MnS (#166), under biaxial strain of -1.2% in the (0001) plane | DFT (PBEsol) | average volume per atom 15.8 Å³/atom; vs lab value: unstrained MnS (F-43m): volume = 21.95 Å³/atom (diffraction)
cubic K2SnCl6 (Fm-3m) | MACE-MPA-0 (machine-learned potential) | average volume per atom 29.6 Å³/atom; vs lab value: volume = 27.45 Å³/atom (diffraction)
YSc6AlN8 (#25) | DFT (PBE) | average volume per atom 11.6 Å³/atom
Mg2SeS (P4/mmm) | r2SCAN+rVV10 | average volume per atom 18.8 Å³/atom